Compound, Symmetry, System, Method, Remark, Result, measured
Ni4TlPb4Bi8(110), "P21, monoclinic", non-spin-polarized, r²SCAN, -, surface formation energy 0.14 J m-2, -
CaV3O4(001), "Pmma, orthorhombic", on: cation, r²SCAN+U, with the H2O split, cation-site H2O adsorption energy -0.69 eV; adsorption energy difference (CO minus H2O) at a metal or metalloid cation site -0.59 eV, -
Ta4Se9, "Cm, monoclinic", -, r²SCAN+rVV10, -, atomic volume 26.0 Å³ per atom, -
Cd2Zn, "P-3m1, trigonal", -, r²SCAN+rVV10, -, ΔEf 0.09 eV/atom, -
NaAgGa2O4, P21, -, HSE06, -, ΔEf -1.59 eV/atom, -
Ba13Ta16O48, Fm-3m, neutral O vacancy, r²SCAN, -, change in net spin moment caused by a single vacancy 0.00 Bohr magnetons, -
Mg17Zn12, I-43m, (110) surface, r²SCAN, -, electron work function 3.70 eV, -
beta-gallium oxide hydroxide, "Pmn21, orthorhombic", -, HSE06, -, atomic volume 7.9 Å³ per atom, GaO(OH) (Pnma): volume 8.19 Å³/atom (diffraction)
CsTa3Te3, "P63/m, hexagonal", -, r²SCAN+rVV10, -, magnetic moment per atom 0.00 μB per atom, -
Ba7Cu8AuSi16O48, P1, -, HSE06, -, atomic volume 13.9 Å³ per atom, -
indium monochloride (InCl), "Cmcm, orthorhombic", (111) surface plane, r²SCAN, -, surface formation energy 0.10 J m-2, -
CaCu5-type ThNi5(21-31), -, -, r²SCAN, -, electron work function 4.01 eV, -
PbCu11Zn6AlGe5Se24, "P1, triclinic", -, HSE06, -, atomic volume 22.8 Å³ per atom, -
AgIn3Sb2Te2, "P-4m2, tetragonal", -, r²SCAN+rVV10, -, volumetric mass density 5.79 g/cm3; energy above the convex hull of competing phases 12 meV atom⁻¹; cohesion energy 2.97 eV/atom, -
lanthanum disilicide (LaSi2), "P6/mmm, hexagonal", (21-31) surface plane, r²SCAN+rVV10, -, electron work function 3.62 eV, -
GeB2O4, Pbcn, -, r²SCAN, -, calculated Eg 3.57 eV, -
Ac5Ni6Rh4B10C5(114), "I-4m2, tetragonal", non-spin-polarized, r²SCAN, -, surface formation energy 1.35 J m-2, -
V3Pd22In7, "Fmmm, orthorhombic", -, r²SCAN, -, modulus of rigidity 51 GPa; Young's modulus (Y) 139 GPa, -
Nb2MoCN2, "P-6m2, hexagonal", -, r²SCAN, -, ΔEf -0.91 eV/atom, -
Mg2Hf3Zr2O12, P-1, -, r²SCAN, -, magnetic moment per atom 0.00 μB per atom, -
Li2Ga, "P6/mmm, hexagonal", -, r²SCAN, -, energy above the convex hull of competing phases 34 meV atom⁻¹; total DOS at the Fermi energy 0.25 per eV per atom, -
ordered Ge0.875Si0.125O2, "Fmmm, orthorhombic", -, r²SCAN, -, ΔEf -1.94 eV/atom, -
ordered SrZr0.5Ti0.5N2, "P4/nmm, tetragonal", -, "the study of doping limits (r²SCAN, against HSE06's band edges)", -, p-type doping limit above the VBM 0.39 eV; depth of the n-type pinning level below the bottom of the conduction band -1.23 eV, -
Sr2Si5N8, "Pmn21, orthorhombic", boron atom occupying a silicon lattice site, "r²SCAN, against HSE06's band edges", -, "B acceptor level above the valence band maximum 1.09 eV; ionization energy of the deepest defect level, measured from the nearer band edge 1.09 eV", -